At the r2SCAN meta-GGA level, KAlSn (Pnma) shows an E_f of -0.21 eV per atom. According to r2SCAN meta-GGA, LiScO2 (I41/amd) has an E_f of -3.26 eV per atom. At the r2SCAN+rVV10 level, BNaO5U (Cm, #8) shows an E_f of -2.88 eV per atom. At the DFT (PBE) level, IrMg2Rh (Imm2, #44) shows an E_f of -0.28 eV per atom. According to r2SCAN meta-GGA, LiPbF3 (R3m) has an E_f of -2.80 eV per atom. At the r2SCAN meta-GGA level, GaGe2NiPd4 (I4/mcm, #140) (without spin polarization) shows an E_f of -0.42 eV per atom. At the r2SCAN meta-GGA level, weberite-type O7TaY3 (C2221, #20) shows an E_f of -3.71 eV per atom. At the vdW-DF3-opt2 level, Br4Cd2PtTe2 (R-3m, #166) shows an E_f of -0.68 eV per atom. According to r2SCAN meta-GGA, BiCr3S6 (C2/m, #12) has an E_f of -0.87 eV per atom. At the DFT (PBEsol) level, Br3LiSn (R3c, #161) shows an E_f of -1.06 eV per atom. According to DFT (PBE), Co3Ge2Y (P6/mmm, #191) has an E_f of -0.47 eV per atom. At the r2SCAN+rVV10 level, CdI2S3Sb2 (C2/m, #12) shows an E_f of -0.45 eV per atom. According to r2SCAN+rVV10, Mn3Br8 (C2/m) has an E_f of -1.00 eV per atom. At the r2SCAN meta-GGA level, CeNiAsN (P4/nmm) shows an E_f of -1.14 eV per atom. At the r2SCAN+rVV10 level, AlTeI (Pnnm) shows an E_f of -0.64 eV per atom. According to r2SCAN+rVV10, BrCl3Cs2Ge (Imm2, #44) has an E_f of -1.70 eV per atom. At the r2SCAN meta-GGA level, ordered PdCd0.5Zn0.5 (I4/mmm, #139) shows an E_f of -0.48 eV per atom. According to r2SCAN meta-GGA, AlLiO8Si3 (C2, #5) has an E_f of -2.97 eV per atom. At the r2SCAN meta-GGA level, B4MoTi (P6/mmm, #191) shows an E_f of -0.71 eV per atom. In experiments on RbOH (P21/m), the formation enthalpy is -101.3 kcal/mol (298 K). According to r2SCAN meta-GGA, RbOH (Cmc21) has an E_f of -1.39 eV per atom. At the r2SCAN meta-GGA level, BiF6Tl (R-3, #148) shows an E_f of -2.09 eV per atom. According to r2SCAN+rVV10, SrCaAs2 (P-62m) has an E_f of -1.29 eV per atom. In experiments on BrK (Fm-3m), the formation enthalpy is -393.9 kJ/mol (compiled standard enthalpy). According to HSE06 hybrid DFT, rocksalt BrK (Fm-3m, #225) has an E_f of -1.89 eV per atom. At the r2SCAN meta-GGA level, MS2-BLi shows an E_f of -0.20 eV per atom.